DFT results

PET-OMAD-S (machine-learned potential) gives RhPb2 (I4/mcm) a volume of 22 Å³/atom. When it is measured, the volume is 21.64 Å³/atom (diffraction).

GGA-PBEsol predicts that Ga2Al2SbP3 (P3m1) has a volume of 22 Å³/atom.

GGA-PBEsol gives FeNi2O4 (Fd-3m) (remark: doubtful) a volume of 9 Å³/atom.

GGA-PBE predicts that InS (Pnnm) has a volume of 26 Å³/atom. Experiment gives it a volume of 23.29 Å³/atom (diffraction).

PBE+D3(BJ) gives Nb2SeS3Br4 (Cm) a volume of 24 Å³/atom.

PET-OMat-S (machine-learned potential) predicts that Hf3CN2 (P2_1/m) has a volume of 12 Å³/atom.

rigid-ion Morse (force field) gives ZnO a volume of 12 Å³/atom. Experiment gives it a volume of 11.90 Å³/atom (293 K, diffraction).

SevenNet-l3i5 (machine-learned potential) gives TlBiCl4 (Cmmm) a volume of 37 Å³/atom.

Stillinger-Weber (force field) gives ordered ZnS0.5Te0.5 (P-4m2) a volume of 24 Å³/atom.

rigid-ion Morse (force field) predicts that LN-type ZnSnO3 has a volume of 11 Å³/atom.

PET-OMat-S (machine-learned potential) predicts that B2AsSb (R3m) has a volume of 16 Å³/atom.

r²SCAN predicts that In2GaAl2AsSb4 (C2) has a volume of 30 Å³/atom.

SevenNet-l3i5 (machine-learned potential) gives Zn3Si2GeP6 (P31m) a volume of 20 Å³/atom.

r²SCAN gives HfRhGe (P-62m) a volume of 16 Å³/atom.

MACE-MPA-0 (machine-learned potential) gives SnGeSi2O8 (P1) a volume of 18 Å³/atom.

GGA-PBE gives Ga2AlP3 (P3m1) a volume of 21 Å³/atom.

r2SCAN+rVV10 predicts that β-SbO2 has a volume of 13 Å³/atom. Experimentally, it has a volume of 12.66 Å³/atom (diffraction).

SevenNet-l3i5 (machine-learned potential) gives wurtzite GaSb (P63mc) a volume of 30 Å³/atom.

PET-OMAD-S+D3(BJ) (machine-learned potential) predicts that BiSb3Se2S4 (Cm) has a volume of 24 Å³/atom.

GGA-PBE predicts that SrSi2 (P4132) has a volume of 24 Å³/atom. As measured, it has a volume of 23.26 Å³/atom (diffraction).

GGA-PBE predicts that HfTi2Ni3Sn3 (Imm2) has a volume of 18 Å³/atom.

MACE-MPA-0 (machine-learned potential) predicts that cristobalite-type AlPO4 (I-4) has a volume of 16 Å³/atom. As measured, AlPO4 (P3221) has a volume of 12.88 Å³/atom (298 K, diffraction).

rigid-ion Morse (force field) predicts that CuAlO2 (Pna21) (remark: doubtful: it relaxed to a cell whose proportions differ from the given one's by over 8%) has a volume of 9 Å³/atom. In experiments on CuAlO2 (R-3m), the volume is 10.04 Å³/atom (diffraction).

GGA-PBE gives GeSc2Te4 (I-4m2) a volume of 29 Å³/atom.